First-principles data

HSE06+D3(BJ) predicts that C9H8BrNTe (P-1, #2) has a computed energy band gap of 1.62 eV.
hybrid DFT (HSE06) predicts that MgCuHfO4 (Imma, #74) (remark: doubtful) has a computed energy band gap of 2.47 eV.
hybrid DFT (HSE06) predicts that ordered Mg0.125Zn0.875S0.5Se0.5 (P3m1, #156) has a computed energy band gap of 2.68 eV.
SCAN0 predicts that C8H4N2 (P21/c) (at 4.5 GPa) has a computed energy band gap of 4.54 eV.
M06-SX gives PbHgS2 (P4/mmm) a computed energy band gap of 0.00 eV.
hybrid DFT (HSE06) gives SrPbNb4O12 (P2/m, #10) (keeping the BaSrNb4O12 lattice) a computed energy band gap of 3.91 eV.
SOGGA predicts that Ag7Ge (Fm-3m, #225) (-0.5% (001) biaxial strain) has a computed energy band gap of 0.00 eV.
DFT (r2SCAN) gives Ru4PtNi (Pm) (Amm2 order) a computed energy band gap of 0.00 eV.
DFT-PBEsol gives AgNaIn2Te4 (Pmm2, #25) (remark: doubtful: the gap is so narrow that the bands may be crossed or inverted) a computed energy band gap of 0.13 eV.
hybrid DFT (HSE06) predicts that Co2Ag3Ru3 (Amm2, #38) has a computed energy band gap of 0.00 eV.
DFT-PBEsol gives Hf3Cu (P4/mmm, #123) a computed energy band gap of 0.00 eV.
DFT (LDA) predicts that LaMoN3 (Ama2, #40) (keeping the YMoN3 lattice) has a computed energy band gap of 1.05 eV.
vdW-DF3-opt1 predicts that BaPbNCl (Pmm2, #25) (under an applied pressure of 3 GPa) has a computed energy band gap of 0.00 eV.
HSE06+D3(BJ) gives ordered Ta0.5Nb0.5O2 (R3m, #160) a computed energy band gap of 0.00 eV.
DFT-PBEsol gives VFeRhPt (Pmmm, #47) (under an applied pressure of 12 GPa) (remark: doubtful) a computed energy band gap of 0.00 eV.
hybrid DFT (HSE06) predicts that ordered YP0.25Sb0.75 (Cmmm, #65) has a computed energy band gap of 0.00 eV.
DFT (r2SCAN) predicts that lanthanum yttrium oxide (R-3, #148) has a computed energy band gap of 4.52 eV.
CAM-B3LYP gives ordered Cd0.625Mg0.375S0.875Te0.125 (Cm, #8) a computed energy band gap of 5.03 eV.
DFT (r2SCAN) predicts that Pt3Cu4 (R3m, #160) (under an applied pressure of 6 GPa) has a computed energy band gap of 0.00 eV.
DFT (r2SCAN) predicts that ordered Hf0.5ZrTi0.5N (Amm2, #38) has a computed energy band gap of 0.00 eV.
hybrid DFT (HSE06) predicts that Cs2TlCl5 (I4mm, #107) (-1.5% [110] uniaxial strain) has a computed energy band gap of 3.62 eV.
rev-vdW-DF2 predicts that C14H16Cl2N2O6 (P-1, #2) (-1.2% (100) biaxial strain) has a computed energy band gap of 1.46 eV.
r2SCAN+D3(BJ) gives In3LaAs2 (P-3m1, #164) a computed energy band gap of 0.00 eV.
hybrid DFT (HSE06) gives vanadium monoxide (R-3m, #166) (initial space group R-3m) a computed energy band gap of 0.00 eV.
hybrid DFT (HSE06) predicts that PbMnWO6 (P312) (spins up-up-down-down) has a computed energy band gap of 2.06 eV.
DFT-PBEsol gives Hf4ZrVN4 (Cm, #8) a computed energy band gap of 0.00 eV.
Experiment gives unstrained MgBi2O6 (trirutile, P42/mnm) a band gap of 1.66 eV (powder, UV-Vis diffuse reflectance). DFT (LDA) gives trirutile-type MgBi2O6 (+3% [110] uniaxial strain) a computed energy band gap of 0.00 eV.
GW (G₀W₀@r2SCAN) gives InAlO3 (R3c, #161) (-1.5% (0001) biaxial strain) a computed energy band gap of 4.71 eV.
Experiment gives unstrained Ta2O5 (phase not stated) a band gap of 3.9 eV. DFT-PBEsol gives B-tantala (C2/c, #15) (+2.25% [100] uniaxial strain) a computed energy band gap of 2.98 eV.
When CdSnP2 (chalcopyrite, I-42d) is measured, the band gap is 1.17 eV. mTASK predicts that cadmium tin phosphide (Amm2, #38) has a computed energy band gap of 0.00 eV.
evGW0@r2SCAN gives NaNbI5Cl (P1, #1) a computed energy band gap of 1.76 eV.
HSE03 gives Ba2Sr4N3H3 (C2/m) (+1.5% biaxial strain in the (010) plane, other dimensions held) a computed energy band gap of 2.41 eV.